First-principles data

[HSE] Bi3CsI2O4 (#38): average volume per atom = 26 Å³/atom
[r²SCAN] AgS3Ta (#63): average volume per atom = 19 Å³/atom [expt.: volume = 18.39 Å³/atom (diffraction)]